Simulation summary

Hg4Se3Te (space group R3m), +2.4% biaxial strain in the (11-20) plane, other dimensions held; DFT (r2SCAN); calculated band gap: 0.00 eV
AgCu$_{2}$AlO$_{4}$ (space group I-42m, no. 121); PBEsol+DMFT; calculated band gap: 2.25 eV
LaZrGe (space group P4/nmm, no. 129); hybrid DFT (HSE06); calculated band gap: 0.00 eV
ordered Mg$_{0.5}$Cd$_{0.5}$S$_{0.75}$Se$_{0.25}$ (space group R3m, no. 160); hybrid DFT (HSE06); calculated band gap: 2.26 eV
MgCd3STe3 (space group Amm2), on the lattice of MgZn3STe3; DFT (r2SCAN); calculated band gap: 1.34 eV
SnF2 (space group C2/m); r2SCAN+rVV10; calculated band gap: 2.37 eV
BiSbTe$_{5}$ (space group Cm, no. 8), -3% uniaxial strain along [010]; LDA (VWN); calculated band gap: 0.44 eV
ordered Sn$_{0.625}$Si$_{0.375}$ (space group P-43m, no. 215); GW (G0W0@HSE06); calculated band gap: 0.43 eV
ordered In$_{0.5}$Al$_{0.5}$P (space group Pmmn, no. 59); optB86b-vdW; calculated band gap: 0.00 eV [experimental value: In0.5Al0.5P (alloy, F-43m): smallest direct gap 2.69 eV (film, 5 K)]
IrRhZnAl (space group F-43m, no. 216), -2.4% biaxial strain in the (110) plane, other dimensions held; hybrid DFT (HSE06); calculated band gap: 0.00 eV
Cs$_{2}$AgAuTiS$_{4}$ (space group C222, no. 21), at 1.5 GPa; DFT (r2SCAN); calculated band gap: 1.53 eV
Au$_{3}$Ag$_{3}$Sn$_{2}$ (space group P-6m2, no. 187), on the lattice of Ni3Ag3Sn2; hybrid DFT (HSE06); calculated band gap: 0.00 eV
WTiSi$_{2}$ (space group Imm2, no. 44); r2SCAN+D3(BJ)-ATM+SOC; calculated band gap: 0.00 eV
beta-As$_{2}$Te$_{3}$ (space group R-3m, no. 166), +1.6% biaxial strain in the (0001) plane, other dimensions held; BEEF-vdW; calculated band gap: 0.26 eV [experimental value: unstrained As2Te3 (C2/m): band gap 1.0 eV (298 K)]
Ca$_{3}$Sb$_{2}$S$_{4}$Te$_{2}$ (space group R-3m, no. 166), -1.5% biaxial strain in the (0001) plane; HSE06+D3(BJ); calculated band gap: 1.56 eV
Fe9Ge (space group C2/m), at 5 GPa; DFT-PBEsol; calculated band gap: 0.00 eV
LaN$_2$Sc (space group Cmmm, orthorhombic); DFT-PBEsol; calculated band gap: 0.00 eV
CsLiMgS$_{2}$ (space group C2/m, no. 12); hybrid DFT (HSE06); calculated band gap: 4.23 eV
ordered Sn$_{0.25}$Ge$_{0.125}$Si$_{0.625}$ (space group P-42m, no. 111); MN15-L; calculated band gap: 0.69 eV
Ir$_{2}$PdLi$_{3}$ (space group Cmmm, no. 65), on the lattice of Ir2PdZn3; MS0; calculated band gap: 0.00 eV
Cd$_{3}$Hg$_{2}$Zn$_{2}$S$_{7}$ (space group R3m, no. 160); hybrid DFT (HSE06); calculated band gap: 1.43 eV
In3AsS2 (space group Immm), on the lattice of Sc3AsS2; hybrid DFT (HSE06); calculated band gap: 0.00 eV
RbCsMgBrCl$_{3}$ (space group I4mm, no. 107), +2% biaxial strain in the (001) plane; hybrid DFT (HSE06); calculated band gap: 5.66 eV
Mg$_{2}$ZnS$_{3}$ (space group Cc, no. 9), on the lattice of Mg2ZnSe3; ωB97X; calculated band gap: 7.86 eV
infinite-layer CaCuO$_{2}$, +2% uniaxial strain along [100], other dimensions held; PBEsol+D3(BJ); calculated band gap: 0.00 eV [experimental value: unstrained CaCuO2 (P4/mmm): band gap 1.5 eV]
TiPtGa (space group P6$_{3}$/mmc, no. 194); optB88-vdW; calculated band gap: 0.00 eV
Y$_{2}$VFeO$_{2}$Se$_{4}$ (space group C2/m, no. 12); HISS (remark: doubtful: the cell isn't fully relaxed); calculated band gap: 0.00 eV
Cd$_{5}$ZnS$_{4}$Se$_{2}$ (space group Cm, no. 8); hybrid DFT (HSE06); calculated band gap: 1.92 eV
Cd4Hg3S6Se (space group R3m), at 1 GPa; hybrid DFT (HSE06); calculated band gap: 0.68 eV
AuBe5-type ZrNi5 (space group F-43m); hybrid DFT (HSE06); calculated band gap: 0.00 eV [experimental value: band gap 0 eV (AuBe5 type, a metal, no gap)]
Ta8Al2SiGe (space group P422); MS2; calculated band gap: 0.00 eV
ilmenite CdSnO$_{3}$, -0.75% uniaxial strain along [11-20]; hybrid DFT (HSE06); calculated band gap: 2.85 eV [experimental value: unstrained CdSnO3 (ilmenite, R-3): band gap 3.07 eV]